Crystal & Space group & System & lab value & Functional & Volume [Å³/atom] \\
\hline
Mg$_2$Ni$_3$As & R-3m, #166 & - & - & rev-vdW-DF2 & 13.7 \\
rock-salt ZrC & - & biaxially strained by +1.5% in the (110) plane & unstrained ZrC (Fm-3m): volume = 12.98 Å³/atom (298 K, diffraction) & DFT-LDA & 12.8 \\
SrMgInZn & R3m, #160 & - & - & DFT (PBEsol) & 26.8 \\
Pb$_2$CdSn$_2$S$_5$ & R-3m, #166 & biaxially strained by +0.75% in the (0001) plane & - & WC & 24.3 \\
Cd$_2$ZnTe$_3$ & Imm2, #44 & - & - & DFT (PBEsol) & 31.9 \\
SnTe & P3m1 & - & SnTe (Fm-3m): volume = 31.55 Å³/atom (diffraction) & vdW-DF3-opt2 & 34.7 \\
Sr$_2$YAlAg$_2$Se$_6$ & Cm, #8 & - & - & r2SCAN meta-GGA & 24.7 \\
Cu$_6$Ga$_2$N & Fm-3m, #225 & - & - & r2SCAN-L & 12.3 \\